DFT-r2SCAN predicts that BaYCuTe₃ in Cmcm has a ρ of 5.90 g/cm3, a formation energy ΔEcp relative to the most competing phases of -29 meV atom⁻¹ and a cohesive energy per atom of 4.29 eV atom⁻¹.
a hybrid's calculation of manganese's light (HSE06 ΔSCF on r2SCAN+U's structure, scaled to measurement) gives LiMg2ZnInO5 in Cm a Mn²⁺ emission energy of 1.75 eV.
DFT-r2SCAN predicts that a (010)-oriented LiMgMnIn₁₄As₁₆ surface in Fmm2 (remark: on the first side of (010), O next to In, H to As) has a kinetic barrier to dissociative adsorption of H₂O gas with the r2SCAN meta-GGA of 0.30 eV, a dissociation barrier of adsorbed H₂O (r2SCAN) of 1.09 eV, a r2SCAN transition-state energy for H₂O dissociation of 0.3 eV and a final-state energy for H₂O dissociation onto adjacent sites (r2SCAN) of 0.09 eV.
DFT-r2SCAN predicts that Ag2CdSiSeS3 in Cm has a r2SCAN high-frequency relative permittivity of 6.16.
DFT-r2SCAN gives a (201)-oriented Hf₈N₅ surface in P4̄m2 a γ_surf of 2.20 J/m2.
DFT-r2SCAN predicts that Mg2As2O7 in C2 has a bulk modulus K of 117 GPa.
DFT-r2SCAN predicts that Ta₅Nb₃C₄ in Pm has a shear modulus μ of 149 GPa and a modulus of elasticity in tension of 376 GPa.
DFT-HSE06 predicts that Cs₂BaSrH₆ in P2₁/c has a calculated bandgap of 3.49 eV.
DFT-r2SCAN gives Hf₂ZrC₃ in P3̄m1 a shear modulus μ of 187 GPa and a modulus of elasticity in tension of 445 GPa.
DFT-r2SCAN gives SrCuAl₃ in I4mm a shear modulus μ of 46 GPa and a modulus of elasticity in tension of 112 GPa.
DFT-HSE06 gives Ag₂Al₂TeS₃ in C2 a formation energy from the elements of -0.78 eV atom⁻¹.
r2SCANh predicts that CaBe₂As₂ in P3̄m1 has a calculated minimum direct band gap of 2.25 eV, a bandgap calculated with spin–orbit coupling (SOC) of 1.30 eV and a ρ of 3.92 g/cm3.
DFT-r2SCAN predicts that YCo₃Ga₂ in Cmmm has an average volume per atom of 15.0 Å³/atom. Experiment gives YCo3Ga2 (P6/mmm) a volume of 15.18 Å³/atom (diffraction).
DFT-r2SCAN gives LaCo₈NiSi₄ in I4/mcm an average volume per atom of 12.4 Å³/atom.
HSE06+D3 gives TlBi₅B₁₀O₂₄ in P1̄ a magnetic moment per atom of 0.00 Bohr magnetons per atom.
the study of a defect in DD-RSH-CAM (with r2SCAN's lattice and size correction) gives H vacancy in Ba7H12F2 in P-6 a DD-RSH-CAM depth of the defect's deepest level from the nearer band edge of 1.57 eV and an anion-vacancy donor transition level below EC calculated with DD-RSH-CAM of 1.57 eV.
DFT-r2SCAN predicts that MgCoGa₂ in P2₁/c has a bulk modulus K of 98 GPa.
G0W0 with the Bethe-Salpeter equation (from r2SCAN) predicts that LaInTi₂Sb₂O₁₂ in P2/c has a G0W0-BSE energy of the first direct exciton of 4.43 eV and a calculated excitonic binding energy entering the optical bandgap of 0.62 eV.
r2SCAN+rVV10 gives CoSe (cobalt(II) selenide) in F4̄3m a magnetic moment per atom of 0.00 Bohr magnetons per atom.
DFT-r2SCAN predicts that CaZnWO₅ in C2/c has a calculated minimum direct band gap of 3.60 eV.
r2SCAN+rVV10 gives Ag₂SnCl₆ in R3̄ a ρ of 4.22 g/cm3, a formation energy ΔEcp relative to the most competing phases of -38 meV atom⁻¹ and a cohesive energy per atom of 2.96 eV atom⁻¹.
DFT-r2SCAN predicts that Pr₄O₅ in I4/m has a shear modulus μ of 55 GPa and a modulus of elasticity in tension of 144 GPa.
DFT-r2SCAN gives SrLa2O4 in I-42d a bulk modulus K of 106 GPa.
RPBE gives a (010)-oriented Nb₂BC surface in Cmcm a *CO adsorption energy ΔE from RPBE of -2.81 eV.
DFT-r2SCAN gives Ti₃Cu₄Sn₄ in I4̄2m a r2SCAN high-frequency relative permittivity of 33.39.
r2SCAN+rVV10 predicts that Nb₄O₅ in P4₂/nmc has a bulk modulus K of 252 GPa.
DFT-r2SCAN predicts that Al₂₄Ge₅TcO₄₈ in P2/m has a ρ of 4.01 g/cm3, a formation energy ΔEcp relative to the most competing phases of 21 meV atom⁻¹ and a cohesive energy per atom of 6.13 eV atom⁻¹.
DFT-r2SCAN gives a (112̄)-oriented GaAs₃O₉ surface in P2₁/c a γ_surf of 0.75 J/m2.
DFT-r2SCAN predicts that Ti3CO2 in Fddd has a shear modulus μ of 133 GPa and a modulus of elasticity in tension of 334 GPa.
r2SCAN+rVV10 predicts that NaHoGe₂Te₄ in Pm has a ρ of 5.94 g/cm3 and a formation energy ΔEcp relative to the most competing phases of 35 meV atom⁻¹.
DFT-r2SCAN predicts that Cu₂ZnSiTe₂Se₂ in C2 has a ρ of 5.54 g/cm3, a formation energy ΔEcp relative to the most competing phases of 37 meV atom⁻¹ and a cohesive energy per atom of 3.28 eV atom⁻¹.
DFT-r2SCAN gives Ta2PdC in P-3m1 a shear modulus μ of 84 GPa and a modulus of elasticity in tension of 223 GPa.